Calculated properties

Crystal; Space group; Theory; Remark; Result; measured
Ca2Fe2O5; Pnma; vdW-DF3-opt2; in its own antiferromagnetic order; magnetic moment 0.00 μB per atom; -
Na2ZnGe2S6; No. 9; r²SCAN0; -; volume 23.2 Å³ per atom; volume 22.68 Å³/atom (293 K, diffraction)
calcium fluoride phosphate; No. 176; r2SCAN meta-GGA; -; volume 12.4 Å³ per atom; volume 12.50 Å³/atom (diffraction)
NaOsO3; No. 62; HSEsol; -; B_0 176 GPa; bulk modulus 152 GPa (orthorhombic perovskite, synchrotron XRD compression to 41 GPa)